Simulation summary

| crystal | space group | case | functional | result | measured |
|---|---|---|---|---|---|
| ordered Ba₀.₂Sr₀.₈O | I4/m, no. 87 | - | HSEsol | calculated band gap 3.88 eV | - |
| Tl2SiOF4 | P4/mbm | - | r2SCAN | formation energy from the elements -2.55 eV per atom | - |
| K2Ca(CO3)2 | R-3m | - | r2SCAN+rVV10 | formation energy from the elements -2.22 eV per atom | - |
| ScTiTaNbCN₃ | P3m1, no. 156 | - | r2SCAN | V/N 10.5 Å^3/atom | - |
| Li2CoF6 | P42/mnm | - | r2SCAN | crystallographic density Dx 3.49 g/cm³; energy relative to competing phases -73 meV per atom; energy of cohesion 3.98 eV per atom | - |
| TaMnPt₂Sn₂ | P4̄m2, no. 115 | - | r2SCAN | V/N 20.2 Å^3/atom | - |
| cupric telluride | P4₂/mnm, no. 136 | - | r2SCAN+rVV10 | V/N 23.6 Å^3/atom | CuTe (Pmmn): volume = 21.37 Å³/atom (diffraction) |
| CsZnAuS₂ | Cmme, no. 67 | start: r²SCAN | GW (G0W0 from r2SCAN) | calculated band gap 3.26 eV | - |
| Y2MgF8 | C2/m | - | the RPA on the volume (on PBEsol's orbitals) | RPA equilibrium volume 13.11 Å^3/atom | - |
| Na₅InS₄ | P2₁, no. 4 | - | r2SCAN | magnetic moment 0.00 μ_B/atom | - |
| Bi₃O₂Cl₂F₃ | P1̄, no. 2 | - | r2SCAN+rVV10 | V/N 17.3 Å^3/atom | - |
| Cs₂CoF₅ | P4/mmm, no. 123 | - | r2SCAN+U | maximum magnetic moment on an individual atom 3.12 Bohr magnetons; spontaneous magnetization 0.00 T; energy change from FM to the most stable non-FM ordering -58 meV per magnetic atom | - |
| Fe₁₁Co₃Sn₂ | Pm3̄m, no. 221 | - | r2SCAN | formation energy from the elements 0.07 eV per atom | - |
| KLaTi2O6 | R3 | - | r2SCAN | crystallographic density Dx 5.13 g/cm³; energy relative to competing phases 43 meV per atom; energy of cohesion 6.43 eV per atom | - |
| CaLa₂Pt₃Bi₄ | I4̄2d, no. 122 | - | r2SCAN | V/N 26.5 Å^3/atom | - |
| magnesium aluminium oxide spinel | - | - | r2SCANh | V/N 9.4 Å^3/atom | volume = 9.87 Å³/atom (diffraction) |
| Ca₃Fe₂O₅Br₂ | I4/mmm, no. 139 | - | r2SCAN+U | maximum magnetic moment on an individual atom 3.76 Bohr magnetons; spontaneous magnetization 0.00 T; energy change from FM to the most stable non-FM ordering -319 meV per magnetic atom | - |
| HfSeS | R3̄m, no. 166 | - | r2SCAN+rVV10 | magnetic moment 0.00 μ_B/atom | - |
| RbUTeSe | R3̄m, no. 166 | - | PBE | magnetic moment 0.75 μ_B/atom | - |
| hexagonal GST-124 | R3̄m, no. 166 | - | optB86b-vdW | V/N 31.0 Å^3/atom | - |
| GdRh₃Pb₂ | P3̄m1, no. 164 | - | r2SCAN | formation energy from the elements -0.38 eV per atom | - |
| K₂NiFeO₄ | I4̄, no. 82 | start: HSE06 | spin-polarised G0W0 from HSE06 (with PBE+U's spin-orbit coupling added) | SOC-corrected G₀W₀ bandgap (HSE06 starting point) 3.39 eV; conduction-band-edge exchange splitting ΔEex (G₀W₀/HSE06 + SOC) 1.52 eV; separation between the CBM and the lowest empty d state in spin-orbit-corrected one-shot GW starting from HSE06 0.00 eV | - |
| hexagonal Na3Sb | P63/mmc | - | r2SCAN+rVV10 | V/N 28.8 Å^3/atom | volume = 29.48 Å³/atom (diffraction) |
| NaLaSe2 | R-3m | - | r2SCAN+rVV10 | crystallographic density Dx 4.74 g/cm³; energy relative to competing phases -44 meV per atom; energy of cohesion 4.70 eV per atom | - |